Computed values

| formula | symmetry | case | method | remark | result | measured |
|---|---|---|---|---|---|---|
| Heusler Cu2TiIn | Fm-3m, cubic | - | r2SCAN | - | D_calc 8.08 g cm⁻³; formation energy with respect to competing phases 3 meV atom⁻¹; atomization energy per atom 3.88 eV/atom; DOS at the Fermi level 0.45 per eV per atom | - |
| monoclinic La4Nd2O9 | C2/m, monoclinic | - | HSE06 | 4f levels left out | calculated bandgap 4.89 eV | - |
| hexagonal indium(I) selenide | P63/mmc, hexagonal | - | r2SCAN | - | volume per atom 28.1 Å³/atom | - |
| trigonal Al5GeSe4 | P-3m1, trigonal | - | r2SCAN | - | D_calc 3.41 g cm⁻³; formation energy with respect to competing phases 114 meV atom⁻¹; atomization energy per atom 3.80 eV/atom; DOS at the Fermi level 0.07 per eV per atom | - |
| monoclinic Na3Pr2YO6 | C2/m, monoclinic | - | r2SCAN+rVV10 | - | DOS effective mass of electrons mde 1.82 mₑ; hole density-of-states effective mass 10.77 mₑ; minimum energy separation to the next conduction band for states near the CBM 0.43 eV; electron effective mass in the lightest direction 0.84 mₑ; heaviest principal electron mass 1.18 mₑ; magnitude of the exchange splitting of the conduction band edge 0.00 eV | - |
| orthorhombic Ba2PtO3 | Immm, orthorhombic | - | G₀W₀@r2SCAN (with r2SCAN's spin-orbit coupling added) | - | calculated lowest direct G₀W₀ quasiparticle gap including SOC 1.94 eV; calculated G₀W₀+SOC gap difference Eg(direct) − Eg(fundamental) 0.01 eV | - |
| Lu2TaS6 | P-31m | (10-10) surface | r2SCAN+D4 | - | surface energy σ 0.41 J m⁻² | - |
| tetragonal MoFe6As4 | I4mm, tetragonal | - | r2SCAN | - | D_calc 6.31 g cm⁻³; formation energy with respect to competing phases 166 meV atom⁻¹; atomization energy per atom 4.06 eV/atom; DOS at the Fermi level 0.55 per eV per atom | - |
| cubic VCoAs | F-43m, cubic | - | r2SCAN | - | shear elastic modulus 71 GPa; E-modulus 186 GPa | - |
| trigonal K2La5In2Te6 | P-3m1, trigonal | - | PBEsol | - | magnetic moment per atom 0.00 μ_B/atom | - |
| orthorhombic Mn3FeRh4PdHg3 | Pmm2, orthorhombic | - | r2SCAN | the magnetic order is undecided | magnetic moment per atom 1.47 μ_B/atom | - |
| trigonal B3Se2S | P-3m1, trigonal | - | HSE06 | - | calculated Eg^dir 3.46 eV | - |
| orthorhombic lithium tetrasilicate | Ccc2, orthorhombic | - | HSE06 | - | calculated Eg^dir 7.40 eV | - |
| hexagonal Li2In | P6/mmm, hexagonal | - | r2SCAN | - | magnetic moment per atom 0.00 μ_B/atom | - |
| monoclinic GdH9C6O9 | P21, monoclinic | - | PBEsol ΔSCF, scaled to measurement | - | predicted lowest Ce³⁺ 4f → 5d excitation energy 4.10 eV | - |
| BiF3 | Pnma | - | r2SCAN | - | volume per atom 13.9 Å³/atom | BiF3 (Fm-3m): volume = 12.10 Å³/atom (295 K, diffraction) |